Simulation summary

1. Mn9Cd3CN2 (P-3m1): SevenNet-0 (machine-learned potential) bulk modulus 116 GPa
2. VAu5Ag2 (I4/mmm): DFT-PBEsol net moment 0.32 μB per atom
3. V-Al compound V5Al4 (I4/mmm), biaxially strained by -0.5% in the (110) plane: DFT-r2SCAN strain normal to the (110) plane 0.393 %
4. vanadium cobalt silicide (VCo2Si3) (R3m), +1.5% strain along [0001], no Poisson relaxation: DFT-PBEsol density of states within about 0.2 eV of the Fermi level 0.421 states/eV per atom, energy relative to the unstrained cell 2.843 meV/atom, uniaxial stress, positive in tension 4.884 GPa
5. V2FeCo3 (C2): DFT-PBEsol volume 11.0 Å³ per atom
6. HgI (I4/mmm): BEEF-vdW volume 42.8 Å³ per atom [measured: volume = 35.39 Å³/atom (diffraction)]
7. Ta3NbRu4 (I4/mmm), -0.8% uniaxial strain along [110]: vdW-DF3-opt2 density of states within about 0.2 eV of the Fermi level 0.828 states/eV per atom
8. nickel titanium oxide (NiTiO3) (R-3), R-3 ordering, 62% unlike pairs: DFT-HSE06 (remark: not the ground state) net moment 0.40 μB per atom
9. PbGe3SSe3 (Cm): PET-OMat-S (machine-learned potential) (remark: without LO-TO splitting) top optical phonon 221 cm⁻¹
10. Fe3CoMnNi (P4mm), +0.8% biaxial strain in the (001) plane: DFT-PBEsol net moment 1.81 μB per atom
11. tin cadmium sulfide (Sn3CdS4) (Pm-3m): LDA+SOC density of states within about 0.2 eV of the Fermi level 0.168 states/eV per atom
12. uranium antimonide (USb) (P6_3/mmc), input structure: wurtzite (B4): rVV10 net moment 1.47 μB per atom
13. Sb2MoO6 (Aea2): PET-OMat-S (machine-learned potential) bulk modulus 26 GPa
14. thallium zinc fluoride (Tl2ZnF4) (I4/mmm): SG4 mean electron mass 0.46 electron masses
15. L12-ordered Fe3Pt, uud state: WC density of states within about 0.2 eV of the Fermi level 1.558 states/eV per atom, mean Fermi velocity 2.018 10⁵ m/s, spin polarisation near the Fermi level 35.80 %, largest spin moment on one atom 2.457 μB, energy relative to the parallel start 111.5 meV per Fe atom [measured: Fe3Pt (Pm-3m): ordered moment = 2.7 μB (for Fe)]
16. HfMoSe4 (P-3m1): optB88-vdW energy of formation -0.86 eV per atom
17. sodium lithium silver carbide (Na2LiAg3C6) (R32): PET-OMat-S+D3(BJ) (machine-learned potential) shear modulus (Hill average) 13.59 GPa, Young's modulus (Hill average) 35.47 GPa, elastic constant C11 25.18 GPa, elastic constant C12 18.24 GPa, elastic constant C13 -6.41 GPa, elastic constant C33 308.6 GPa
18. Li14MnCuO9 (P3): r2SCAN+rVV10 (remark: doubtful: the run may have ended in a false, metastable or unconverged electronic or spin state) net moment 0.20 μB per atom
19. platinum lead silicide (Pt2PbSi2) (P6_3/mmc): BEEF-vdW volume 19.9 Å³ per atom
20. La3Fe2O3P2 (I4/mmm): DFT-PBEsol density of states within about 0.2 eV of the Fermi level 0.380 states/eV per atom
21. ordered Sn0.25Ge0.75Te (R-3m): HLE17 calculated band gap 0.51 eV
22. barium cobalt potassium nitride (Ba2CoKN) (P4/mmm): DFT-r2SCAN density of states within about 0.2 eV of the Fermi level 0.657 states/eV per atom, elastic constant C11 57.55 GPa, elastic constant C12 6.55 GPa, elastic constant C13 17.87 GPa, elastic constant C33 156.7 GPa, elastic constant C44 15.60 GPa
23. BaGa2PbO6 (R-3): SevenNet-0 (machine-learned potential) (remark: without LO-TO splitting) top optical phonon 527 cm⁻¹
24. rubidium lead chloride (RbPbCl3) (R-3), biaxially strained by +1.6% in the (11-20) plane: DFT-HSE06 volume 37.7 Å³ per atom